DFT results

Within DFT (PBEsol), ordered MgSe0.4Te0.6 (I-4m2, No. 119) (remark: without LO-TO splitting) is found to have a top optical phonon of 298 cm⁻¹.

An isolated sheet of GaBCO was studied in PET-OMat-S (machine-learned potential) (remark: without LO-TO splitting), where its top optical phonon equals 929 cm⁻¹.

half-Heusler TiCoAs was studied in DFT (PBE) (remark: without LO-TO splitting), where its top optical phonon equals 279 cm⁻¹.

Within SevenNet-0 (machine-learned potential), IrPdNi2Ge4 (Pm, No. 6) (remark: without LO-TO splitting) is found to have a top optical phonon of 249 cm⁻¹.

Within r2SCAN meta-GGA, 2H-silver cobaltite (biaxial ε∥ = +1.5%, (0001) plane) (remark: without LO-TO splitting) is found to have a top optical phonon of 671 cm⁻¹.

CrOsO6 (P4/mbm) was studied in PET-OMat-S (machine-learned potential) (remark: without LO-TO splitting), where its top optical phonon equals 895 cm⁻¹.

Within GFN1-xTB (tight binding), Ge5Sn (P-62m) (remark: without LO-TO splitting) is found to have a top optical phonon of 238 cm⁻¹.

Zr2CN (P4/mmm, No. 123) ([001] axis strained uniaxially by +1.5%) was studied in DFT-LDA (remark: without LO-TO splitting), where its top optical phonon equals 535 cm⁻¹.

Within SevenNet-0 (machine-learned potential), CaAl2Si2 (P-3m1, No. 164) (biaxial ε∥ = +3%, (0001) plane) (remark: without LO-TO splitting) is found to have a top optical phonon of 326 cm⁻¹.

cadmium metastannate (CdSnO3) (R32, No. 155) ((0001) biaxial strain, ε∥ = +3%, ε⊥ = 0) was studied in r2SCAN meta-GGA (remark: without LO-TO splitting), where its top optical phonon equals 589 cm⁻¹.

PbHgSeTe (P3m1, No. 156) was studied in MACE-MPA-0 (machine-learned potential) (remark: without LO-TO splitting), where its top optical phonon equals 118 cm⁻¹.

zinc blende indium monophosphide ([111] axis strained uniaxially by -2%) was studied in Vashishta (force field) (remark: without LO-TO splitting), where its top optical phonon equals 329 cm⁻¹. Experimentally, unstrained InP (zinc blende, F-43m) has a highest zone-centre phonon of 302 cm⁻¹ (confocal micro-Raman).

ordered TlCdCl1.5I1.5 (P-4m2, No. 115) was studied in PET-OMat-S (machine-learned potential) (remark: without LO-TO splitting), where its top optical phonon equals 253 cm⁻¹.

Within MACE-MPA-0 (machine-learned potential), Mg2CdZn3Se6 (P3m1, No. 156) (remark: without LO-TO splitting) is found to have a top optical phonon of 294 cm⁻¹.

Within rev-vdW-DF2, rock salt lanthanum monoselenide (under 1.5 GPa) (remark: without LO-TO splitting) is found to have a top optical phonon of 189 cm⁻¹.

ordered CdS0.25Se0.25Te0.5 (Pm, No. 6) was studied in MACE-MPA-0 (machine-learned potential) (remark: without LO-TO splitting), where its top optical phonon equals 231 cm⁻¹.

ordered Mg0.25Zn0.75O (P3m1, No. 156) ([0001] axis strained uniaxially by -2%) was studied in DFT (PBEsol) (remark: without LO-TO splitting), where its top optical phonon equals 583 cm⁻¹.

Within MACE-MPA-0 (machine-learned potential), Ba2AsTaO6 (Pmm2, No. 25) (remark: without LO-TO splitting) is found to have a top optical phonon of 681 cm⁻¹.

Within GFN1-xTB (tight binding), ordered Sn0.3Si0.7 (R3m, No. 160) (remark: without LO-TO splitting) is found to have a top optical phonon of 459 cm⁻¹.

Within GFN1-xTB (tight binding), wurtzite indium mononitride ([11-20], [0001] shear strain component = +0.75%) (remark: without LO-TO splitting) is found to have a top optical phonon of 432 cm⁻¹. In the lab, InN (F-43m) shows a highest zone-centre phonon of 457 cm⁻¹ (film, Raman scattering).

Within DFT (PBE), antiperovskite Sc3InN ((001) biaxial strain, ε∥ = -4.5%, ε⊥ = 0) (remark: without LO-TO splitting) is found to have a top optical phonon of 586 cm⁻¹.

1T-hafnium(IV) selenide (biaxial ε∥ = -1.5%, (0001) plane) was studied in SevenNet-0+D3(BJ) (machine-learned potential) (remark: without LO-TO splitting), where its top optical phonon equals 213 cm⁻¹.

hcp Cu (P63/mmc) (-1.6% biaxial strain in the (0001) plane) was studied in DFT (PBEsol) (remark: without LO-TO splitting), where its top optical phonon equals 259 cm⁻¹.

Within SevenNet-0 (machine-learned potential), ordered CuIn0.5Al0.5O2 (C2/m, No. 12) (biaxial ε∥ = +0.5%, (001) plane) (remark: without LO-TO splitting) is found to have a top optical phonon of 663 cm⁻¹.

coloradoite (mercury(II) telluride) ([110] axis strained by +1.6%, remaining dimensions unchanged) was studied in MACE-MPA-0 (machine-learned potential) (remark: without LO-TO splitting), where its top optical phonon equals 95 cm⁻¹. As measured, HgTe (zinc blende, F-43m) has a highest zone-centre phonon of 116 cm⁻¹ (film, 1.5 K, resonant Raman scattering).

Within SevenNet-l3i5 (machine-learned potential), ScGaO3 (R32) (on the lattice of InGaO3) (remark: without LO-TO splitting) is found to have a top optical phonon of 579 cm⁻¹.

Within SevenNet-0 (machine-learned potential), KScTi2O6 (Amm2, No. 38) (remark: without LO-TO splitting) is found to have a top optical phonon of 744 cm⁻¹.

An isolated sheet of TiGePTe2 (isotropic in-plane strain of -1%) was studied in DFT (PBEsol) (remark: without LO-TO splitting), where its top optical phonon equals 300 cm⁻¹.

rock salt hafnium(III) nitride (Fm-3m, No. 225) (biaxial ε∥ = -1.2%, (001) plane) was studied in DFT (PBEsol) (remark: without LO-TO splitting), where its top optical phonon equals 547 cm⁻¹.

ordered HgSe0.5S0.5 (P-4m2, No. 115) (biaxial ε∥ = -2.4%, (100) plane) was studied in SevenNet-l3i5 (machine-learned potential) (remark: without LO-TO splitting), where its top optical phonon equals 221 cm⁻¹.

Within SevenNet-0 (machine-learned potential), Li3LaPBi (P3m1, No. 156) (remark: without LO-TO splitting) is found to have a top optical phonon of 352 cm⁻¹.

Sr2OBr2 (Cmmm) was studied in SevenNet-0+D3(BJ) (machine-learned potential) (remark: without LO-TO splitting), where its top optical phonon equals 370 cm⁻¹.